First-principles data

Formula; Symmetry; Case; Method; Remark; Highest optical phonon frequency at Γ [cm-1]; measured
TaHf2Si6; C222; -; PBEsol; without LO-TO splitting; 385; -
In8P7As; R3m; -; PET-OMAD-S (machine-learned potential); without LO-TO splitting; 328; -
ordered In0.5Ga0.5SeI; Cm; -; HSE06+D3(BJ); without LO-TO splitting; 268; -
wurtzite magnesium telluride; -; ε_[11-20] = -3%, uniaxial; BLYP; without LO-TO splitting; 251; -
MgSO4; Cmcm; at 7.5 GPa; PET-OMAD-S (machine-learned potential); without LO-TO splitting; 1274; MgSO4 (Pnma) at ambient pressure: highest zone-centre phonon = 1256 cm⁻¹ (powder, Raman spectroscopy)
Sn4Ni3; C2/m; -; r²SCAN; without LO-TO splitting; 242; -
Al5AsSb4; R3m; +2.25% shear strain between [0001] and [11-20]; HSE06; without LO-TO splitting; 363; -
ordered Hg0.25Zn0.75Te; Amm2; -; r²SCAN; without LO-TO splitting; 175; -
NbV3Pd8; C2/m; -; PBEsol; without LO-TO splitting; 233; -
Rb2SCl6; Fm-3m; at the lattice parameters of Rb2SeCl6; PBEsol; without LO-TO splitting; 352; -
lanthanum(III) sulfide; R-3c; -; PBEsol; without LO-TO splitting; 292; -
ordered Sc0.5In0.5N; P4/nmm; -; r2SCAN+D3(BJ); without LO-TO splitting; 611; -